Formula & Space group & Case & Theory & Result & expt. \\
\hline
BaSrTi2O6 & P4/mmm & - & GW (G₀W₀@PBE) & calculated bandgap 3.22 eV & BaSrTi2O6 (alloy, Pm-3m): band gap = 3.46 eV (film, optical absorption edge) \\
GaB2N3 & Imm2 & +1.6% biaxial strain in the (001) plane, other dimensions held & HSE06@PBE & calculated bandgap 4.31 eV & - \\
SnSi3O8 & P2/m & - & PBEsol & CBM effective mass 0.41 mₑ & - \\
CaHg2P2 & I4/mmm & - & PBE+D3(BJ) & enthalpy of formation -0.27 eV per atom & - \\
Heusler Ni₂CuSn & - & - & PBE & volume per atom 13.4 Å³/atom & volume = 13.05 Å³/atom (diffraction) \\
La₄AgCrO₈ & Cmmm, no. 65 & - & PBE+U & unit cell dimension a 5.698 Å; cell length b 12.42 Å; cell parameter along the c axis 5.944 Å & - \\
GeTe & - & nanosheet, +3% biaxial strain in its plane & PBEsol & VBM depth below vacuum 4.48 eV & - \\
SrCr₂Ta₂O₉ & Aea2, no. 41 & - & PBE+U & unit cell dimension a 5.563 Å; cell length b 24.33 Å; cell parameter along the c axis 5.557 Å & - \\
NbWMo₂Ge₈ & Pmmm, no. 47 & - & PBEsol & unit cell dimension a 3.311 Å; cell length b 6.635 Å; cell parameter along the c axis 8.259 Å; mass per unit volume 9.606 g/cm^3; average nearest-neighbor distance 2.685 Å; shortest Mo–neighbor distance in the first coordination shell 2.690 Å & - \\
hcp Co & - & - & LDA & magnetic moment per atom 1.52 μB/atom & saturation moment per atom = 1.72 μB (from saturation magnetisation) \\
Pb₂Zr₂Ni₃O₈ & I4/mmm, no. 139 & - & PBEsol & magnetic moment per atom 0.02 μB/atom & - \\
Sn & Fm-3m & - & GFN1-xTB (tight binding) & incompressibility 188 GPa & Sn (I41/amd): bulk modulus = 58.2 GPa (cast) \\